Simulation summary

Formula  Symmetry  Case  Functional  Result  experiment
I8K2Pb3  C2/m, No. 12  -  G0W0 with spin-orbit coupling  calculated electronic band gap 3.6 eV  -
O4ScTa  Pbcn, No. 60  -  r2SCAN  calculated smallest direct gap 3.90 eV  -
Ge3NaP3  Pmc2_1, No. 26  -  DD-r²SCANH with spin-orbit coupling  calculated electronic band gap 1.9 eV  band gap = 2.06 eV (powder, diffuse reflectance)
La4Ge7  C2221  (012) surface  r2SCAN  work function 3.6 eV  -
chalcopyrite As2BeSi  -  -  r²SCAN, without spin-orbit coupling, averaged at 300 K, over all directions  average hole effective mass 0.36 m0  -
LuOSn  P4/nmm, No. 129  -  r2SCAN  formation energy -2.3 eV/atom  -
Ca5In2Sb6  Pbam, No. 55  -  r²SCAN+rVV10  crystallographic density Dx 4.91 g cm⁻³; ΔE vs. competing phases -22 meV/atom; cohesion energy 3.48 eV/atom  density = 4.9 g/cm³ (orthorhombic, calculated density)
CoGe4Ni3(011) surface  Pm, No. 6  -  r2SCAN  surface formation energy 1.5 J/m2  -